{"compound": "tetragonal La1 P1 Rh2 Si2", "space_group": "I4/mmm", "method": "r2SCAN+SOC", "computed VBM–CBM gap [eV]": 0.00}
{"compound": "monoclinic Hg1 I4 In1 Sn1 Tl1", "space_group": "Cm", "method": "DFT (PBEsol)", "computed VBM–CBM gap [eV]": 0.99}
{"compound": "triclinic Br3 Cl1 O1 Rb1 V1", "space_group": "P1", "method": "HSE06 hybrid DFT", "modulus of rigidity (Hill average) [GPa]": 2.95, "Young's modulus E in the Hill approximation [GPa]": 7.39, "highest Γ-point phonon frequency of the simulation cell [cm⁻¹]": 1116, "E_mix (ref. RbVOBr₄ and RbVOCl₄, both C2) [meV/atom]": -1.065, "Poisson's ratio (Hill)": 0.250, "polycrystalline longitudinal elastic wave velocity v_l [km s⁻¹]": 1.669}
{"compound": "orthorhombic Mn5 Si1", "space_group": "Cmmm", "system": "at 2 GPa", "method": "AM05", "near-Fermi-level density of states (DOS, window half-width ≈ 0.2 eV) [states/eV per atom]": 1.226, "spin polarization P close to the Fermi level [%]": 43.83, "maximum spin magnetic moment on a single atom [μ_B]": 2.160}
{"compound": "zinc-blende boron monophosphide", "method": "TM", "cell volume per atom [Å³/atom]": 11.5, "measured": "volume = 11.68 Å³/atom (diffraction)"}
{"compound": "rhombohedral Al1 Na1 O6 Sn2", "space_group": "R3", "method": "HSE06 hybrid DFT", "computed VBM–CBM gap [eV]": 3.78}
{"compound": "tetragonal Cu₃PS₄ (copper(I) tetrathiophosphate)", "space_group": "I4̄2m", "method": "PET-OMAD-S (machine-learned potential)", "stiffness matrix element C44 [GPa]": 49.24, "Poisson's ratio (Hill)": 0.336, "polycrystalline longitudinal elastic wave velocity v_l [km s⁻¹]": 5.656, "polycrystalline transverse sound velocity [km s⁻¹]": 2.809, "Debye characteristic temperature from elastic data [K]": 366.9}
{"compound": "monoclinic hafnium dioxide", "system": "+1.5% shear deformation between [100] and [010]", "method": "HISS+SOC", "computed minimum vertical band gap [eV]": 6.598, "measured": "unstrained HfO2 (monoclinic, P21/c): smallest direct gap = 5.61 eV (powder, 300 K, diffuse reflectance)"}
{"compound": "Al2B", "space_group": "P-3m1", "method": "SCAN+rVV10", "near-Fermi-level density of states (DOS, window half-width ≈ 0.2 eV) [states/eV per atom]": 0.254}
{"compound": "rhombohedral ordered Cd₀.₄Hg₀.₆S₀.₄Te₀.₆", "space_group": "R3m", "method": "DFT (PBEsol)", "heat of formation [eV atom⁻¹]": -0.27}
{"compound": "tetragonal Mo1 Rh2 Ru4 Ta1", "space_group": "P4/mmm", "method": "r2SCAN meta-GGA", "near-Fermi-level density of states (DOS, window half-width ≈ 0.2 eV) [states/eV per atom]": 0.839}
{"compound": "Tl3Ga3SeS2Te3", "space_group": "P1", "method": "HSE06+D3(BJ)", "computed minimum vertical band gap [eV]": 0.976}
{"compound": "CaZn4Se4Te", "space_group": "Imm2", "system": "+4.5% shear strain between [100] and [010]", "method": "DFT (PBEsol)", "remark": "without LO-TO splitting", "highest-frequency Γ mode without LO–TO splitting [cm⁻¹]": 273}
{"compound": "tetragonal ordered MnIn₀.₅Al₀.₅", "space_group": "P4/mmm", "method": "HSE06 hybrid DFT", "remark": "doubtful", "modulus of rigidity (Hill average) [GPa]": 29.77, "Young's modulus E in the Hill approximation [GPa]": 77.10, "stiffness matrix element C11 [GPa]": 119.6, "stiffness matrix element C12 [GPa]": 29.99, "stiffness matrix element C13 [GPa]": 45.51, "stiffness matrix element C33 [GPa]": 85.10}
{"compound": "CsLuO2", "space_group": "P63/mmc", "method": "DFT (PBEsol)", "bulk modulus B_0 [GPa]": 92}
{"compound": "monoclinic Ca2 N2 S1", "space_group": "C2/c", "method": "DFT-LDA", "near-Fermi-level density of states (DOS, window half-width ≈ 0.4 eV) [states/eV per atom]": 0.498}
{"compound": "As2Se3", "space_group": "R-3m", "system": "+3.6% biaxial strain in the (0001) plane", "method": "HSE06+D3", "computed minimum vertical band gap [eV]": 0.609, "total energy per atom referenced to zero strain [meV/atom]": 22.71, "avg. in-plane stress (+ = tension) [GPa]": 4.269, "measured": "unstrained As2Se3 (phase not stated): smallest direct gap = 2.2 eV (single crystal, optical absorption and photoconduction)"}
{"compound": "tetragonal Bi1 Hg1 Na1 S4", "space_group": "I4̄", "method": "HSE06 hybrid DFT", "computed minimum vertical band gap [eV]": 1.685}
{"compound": "rhombohedral Ra1 Se1 Sr1 Te1", "space_group": "R3m", "method": "r2SCAN meta-GGA", "a [Å]": 4.776, "lattice parameter c [Å]": 23.59, "D_calc [g/cm³]": 5.563, "mean nearest-neighbour distance [Å]": 3.311, "mean separation ⟨d⟩ between strontium and its 6 closest neighbors [Å]": 3.298}
{"compound": "tetragonal C1 Ga1 La1 Ti2", "space_group": "P4/mmm", "method": "PET-OMat-S (machine-learned potential)", "bulk modulus B_0 [GPa]": 97}
{"compound": "Sc4AlN5", "space_group": "Immm", "method": "DFT (PBEsol)", "heat of formation [eV atom⁻¹]": -1.88}
{"compound": "1T-titanium disulphide", "system": "+1.12% shear deformation between [112̄0] and [11̄00]", "method": "SCAN+rVV10", "total energy per atom referenced to zero strain [meV/atom]": 0.539, "shear stress [GPa]": 0.794}
{"compound": "monoclinic ordered HfS₁.₅Se₀.₅", "space_group": "Pm", "system": "under biaxial strain of -1.5% in the (100) plane", "method": "HSE06+D3", "computed minimum vertical band gap [eV]": 1.490, "total energy per atom referenced to zero strain [meV/atom]": 5.792, "avg. in-plane stress (+ = tension) [GPa]": -2.585}
{"compound": "tetragonal Ga1 Nb1 Ni2", "space_group": "P4/mmm", "method": "DFT (PBEsol)", "stiffness matrix element C13 [GPa]": 171.3, "stiffness matrix element C33 [GPa]": 254.8, "stiffness matrix element C44 [GPa]": 124.0, "unscreened plasma energy averaged over polarisation directions [eV]": 6.141, "free-carrier plasma energy in the ab plane [eV]": 6.522, "intraband plasma frequency ω_p (E ∥ c) [eV]": 5.298}